{"compound": "NaBiF4", "space_group": "Pmn21", "method": "HSE06", "volume [Å³ per atom]": 14.0}
{"compound": "H3IO2", "space_group": "P1", "method": "r2SCAN+D4", "volume [Å³ per atom]": 15.0}
{"compound": "PdAg2Br3Cl3", "space_group": "P31m, #157", "method": "r2SCAN", "volume [Å³ per atom]": 23.8}
{"compound": "VMnLiO4", "space_group": "Cmcm, #63", "method": "r2SCAN", "volume [Å³ per atom]": 11.2, "measured": "volume 11.45 Å³/atom (297 K, diffraction)"}
{"compound": "Mo4TiB15", "space_group": "R3m, #160", "method": "PBE", "volume [Å³ per atom]": 8.4}
{"compound": "Gd3BiO4I4", "space_group": "Amm2", "method": "r2SCAN+rVV10", "volume [Å³ per atom]": 24.2}
{"compound": "cubic Rb3Sb", "space_group": "Fm-3m", "method": "r2SCAN+rVV10", "volume [Å³ per atom]": 41.8}
{"compound": "RaCd2As2", "space_group": "P-3m1", "method": "r2SCAN+rVV10", "volume [Å³ per atom]": 28.3}
{"compound": "Ru4K3P4", "space_group": "I4/mmm, #139", "method": "r2SCAN", "volume [Å³ per atom]": 24.4}
{"compound": "Cu2CdSiS4", "space_group": "Pmn21", "method": "r2SCAN", "volume [Å³ per atom]": 19.1, "measured": "volume 19.24 Å³/atom (diffraction)"}
{"compound": "NiCu4O5", "space_group": "C2/m, #12", "method": "r2SCAN", "volume [Å³ per atom]": 9.8}
{"compound": "LiFe(O2)2", "space_group": "P42/n", "method": "HSE06", "volume [Å³ per atom]": 13.6}
{"compound": "BaSmFe2O5", "space_group": "P4/mmm", "method": "r2SCAN+U", "volume [Å³ per atom]": 13.1}
{"compound": "BePd2Mn", "space_group": "P4/mmm, #123", "method": "r2SCAN", "volume [Å³ per atom]": 12.9}
{"compound": "Ca2Rb3Br7", "space_group": "I4/mmm, #139", "method": "r2SCAN+rVV10", "volume [Å³ per atom]": 36.9}
{"compound": "TaLi2B4", "space_group": "P6/mmm, #191", "method": "r2SCAN", "volume [Å³ per atom]": 11.1}